crystal & symmetry & case & experimental value & theory & result \\
\hline
CoFe & Cmmm & - & Fe0.5Co0.5 (B2, Pm-3m): ordered moment = 3 μB (for Fe, ordered alloy, approximate value, polarised neutron diffraction) & vdW-DF & DOS within ~0.2 eV of E$_F$ 0.858 states/eV per atom; average band velocity magnitude at E$_F$ 3.586 10⁵ m/s; DOS spin polarization near E$_F$ -66.44 %; maximum local spin moment 2.566 Bohr magnetons \\
MnBr2 & C2/m & - & MnBr2 (P-3m1): band gap = 5.1 eV (film, 2 layers, 1.7 K, scanning tunnelling spectroscopy) & rev-vdW-DF2 & calculated E$_g$ 1.49 eV \\
La$_6$Mn$_4$Pd$_{13}$ & Im$\bar{3}$m & - & - & PBE & average volume per atom 20.6 A^3/atom \\
Al$_4$P$_2$AsSb & Pmm2 & -2% uniaxial deformation along [010] & - & SevenNet-l3i5 (machine-learned potential) & lowest zone-center optical phonon frequency (negative if imaginary) 74.01 cm⁻¹ \\
ordered Si$_{0.25}$Ge$_{0.75}$ & P$\bar{6}$m2 & - & - & HSE06 & calculated E$_g$ 0.77 eV \\
Mg3ZnO4 & Cmmm & - & - & PBE & average volume per atom 9.7 A^3/atom \\
ordered Ba$_{0.25}$Ca$_{0.75}$O & C2/m & - & - & PBE & average volume per atom 16.1 A^3/atom \\
wüstite (FeO) & - & +2.4% isotropic strain within the (111) plane & FeO (Fm-3m): ordered moment = 4.03 μB (for Fe, for the composition Fe₀.₉₉O, at 8 K, by neutron diffraction, on a powder) & r2SCAN & DOS within ~0.2 eV of E$_F$ 0.634 states/eV per atom; average band velocity magnitude at E$_F$ 3.019 10⁵ m/s; DOS spin polarization near E$_F$ -99.83 %; maximum local spin moment 3.681 Bohr magnetons; E(ε) − E(0) 7.706 meV/atom; average in-plane stress (σ$_{xx}$ + σ$_{yy}$)/2 (tensile > 0) 5.364 GPa \\
L11 CoPt & R$\bar{3}$m & - & CoPt (CuAu type, P4/mmm): saturation moment per atom = 1 μB (0 K, ordered state) & vdW-DF-C09 & magnetic moment per atom 1.06 Bohr magnetons per atom \\
Pb$_4$ZnSnTe$_6$ & P$\bar{3}$m1 & - & - & PBE & lowest zone-center optical phonon frequency (negative if imaginary) -27.60 cm⁻¹ \\
ordered WS$_{1.25}$Se$_{0.75}$ & P3m1 & -1% isotropic strain within the (0001) plane & - & vdW-DF-cx & electron band mass 0.48 m0 \\
Pt$_3$CoGe$_2$Si$_2$ & Pm & - & - & PBEsol & density 12.03 g/cm3; mean nearest-neighbour (NN) spacing 2.394 Å; lattice parameter a 5.505 Å; unit-cell parameter b 3.548 Å; cell parameter along the c axis 5.975 Å; cell angle beta (conventional cell) 90.63 degrees \\
Ba$_2$HfZrO$_6$ & P4/mmm & under an applied pressure of 4.5 GPa & - & PBEsol & volumetric strain -2.491 % \\
NaCu$_3$Ru$_2$S$_6$ & C2/m & - & - & PBEsol & DOS within ~0.4 eV of E$_F$ 0.520 states/eV per atom \\
HgCd3S3Se & P3m1 & - & - & PET-OMat-S+D3(BJ) (machine-learned potential) & lowest zone-center optical phonon frequency (negative if imaginary) 25.15 cm⁻¹ \\
In$_2$AlN$_3$ & P$\bar{3}$m1 & under an applied pressure of 8 GPa & - & PBE & electron band mass 0.15 m0 \\
ordered Mg$_{0.5}$Zn$_{0.5}$O & P$\bar{4}$m2 & - & - & LDA & lowest zone-center optical phonon frequency (negative if imaginary) 184.8 cm⁻¹; ε$_∞$ (isotropic average) 3.709; direction-averaged n(0) 1.926; birefringence (n$_e$ − n$_o$) -0.029 \\
K2TeO3 & P-3 & -3% biaxial strain in the (0001) plane & - & PBEsol & low-frequency dielectric constant 6.9 \\
BaCaAsI & Pmm2 & - & - & HSE06 & calculated E$_g$ 1.25 eV \\
LiGaTe$_2$ & R3m & - & - & r2SCAN & ΔE$_f$ -0.65 eV atom⁻¹ \\
ordered Hf$_{0.5}$Ti$_{0.5}$Ge & Pmma & under biaxial strain of +1.5% in the (001) plane, other dimensions fixed & - & LDA & calculated E$_g$ 0.00 eV \\
ordered NiGe$_{0.5}$Si$_{0.5}$ & P2$_1$ & +1% isotropic strain within the (001) plane & - & PBEsol & lattice parameter a 4.627 Å; unit-cell parameter b 4.572 Å; cell parameter along the c axis 4.537 Å; density 7.549 g/cm3; mean nearest-neighbour (NN) spacing 2.371 Å; shortest Si nearest-neighbour distance 2.341 Å \\
HfTe$_2$ & P$\bar{3}$m1 & - & - & PBE+D3(BJ) & average volume per atom 28.6 A^3/atom \\
GeBi$_2$In$_2$S$_7$ & P$\bar{3}$m1 & - & - & LDA & average volume per atom 22.2 A^3/atom \\